Calculated properties

compound	symmetry	system	method	remark	result	measured
VTa2Si6	C222, No. 21	-	DFT (PBE)	-	formation enthalpy -0.46 eV per atom	-
HfZrO4	Pmmn	-	DFT (PBEsol)	-	conduction-band effective mass 0.89 m_e	-
Cd2AgCCl	Imma, No. 74	Ima2-ordered	r2SCAN meta-GGA	-	volume per atom 18.5 A^3/atom	-
Si2GeO6	C222	-	DFT (PBE)	-	volume per atom 14.9 A^3/atom	-
MoW3O12	I4mm, No. 107	ε = +2% along [110], all other strain components zero	DFT-LDA	doubtful: the gap is so narrow that the bands may be inverted	hole eff. mass (directional harmonic avg.) 1.667 m_e	-
WTaS3Se	P3m1, No. 156	-	PBE+D3(BJ)	-	volume per atom 18.7 A^3/atom	-
OsNbLi2O6	R3, No. 146	-	SevenNet-0 (machine-learned potential)	-	volume per atom 10.7 A^3/atom	-
NbSi4C4Sn	Imm2, No. 44	-	MACE-MPA-0 (machine-learned potential)	-	formation enthalpy 0.16 eV per atom	-
GaAl2In3P3As3	Cm, No. 8	uniaxial [001] strain of -2%	DFT (PBE)	-	conduction-band effective mass 0.06 m_e	-
Al3Ni2Ag	P2/m, No. 10	-	r2SCAN meta-GGA	-	computed band gap 0.00 eV	-
Sn2WS6	P-3m1, No. 164	-	DFT-LDA	-	volume per atom 19.8 A^3/atom	-
Al2InLuO6	Cm, No. 8	-	DFT (PBE)	doubtful: it includes the strain energy of another functional's geometry	formation enthalpy -2.69 eV per atom	-
Co2Pd3Zn8	I-43m	-	DFT (PBE)	-	magnetization M 0.00 μB/atom	-
GeSb2Te4 (GST-124)	-	free-standing 2D crystal	HSE06@PBE	-	computed direct band gap 0.903 eV	-
PdTiSi2	Pmc2_1, No. 26	+1% (100) biaxial strain	DFT (PBEsol)	-	volume per atom 14.6 A^3/atom	-
K6MnSe4	P63mc	spins ferromagnetic	DFT (PBEsol)	-	formation enthalpy -1.02 eV per atom	-
LuMnGe2	Cmmm	-	DFT (PBE)	-	volume per atom 16.9 A^3/atom	-
Mo2VHf	P2/m, No. 10	-	DFT (PBEsol)	without LO-TO splitting	highest phonon wavenumber at q = 0 (without LO–TO splitting) 265 cm^-1	-
h-boron nitride	-	uniaxial [1-100] strain of -2%	GW (G₀W₀@PBE)	-	computed band gap 5.15 eV	unstrained BN (hexagonal, P63/mmc): band gap = 6.5 eV (approximate)
Cd2Ta2O7	Fd-3m	+2% uniaxial strain along [110]	MACE-MPA-0 (machine-learned potential)	-	volume per atom 13.4 A^3/atom	unstrained Cd2Ta2O7 (Fd-3m): volume = 12.71 Å³/atom (diffraction)
SnSiO4	Pc, No. 7	+2% biaxial strain in (001), no Poisson relaxation	HSE06@PBE	-	computed band gap 4.23 eV	-
Cu2PBr	P-6m2, No. 187	-	PBE+D3(BJ)	-	a-axis length 3.934 Å; lattice parameter c 18.03 Å; mass per unit volume 4.905 g/cm^3; average distance from each atom to its closest neighbor 2.308 Å; distance from copper to the closest atom in its first coordination shell 2.271 Å; longest Cu bond length in the first coordination shell 2.663 Å	-
Co7Mo4Ta2	R3m, No. 160	-	PW91	doubtful: it includes the strain energy of another functional's geometry	formation enthalpy -0.09 eV per atom	-
HfVS2Se2	-	free-standing 2D crystal, uniaxial Δa/a0 = -1%, with a the shortest lattice vector	PW91	doubtful	workfunction 5.37 eV	-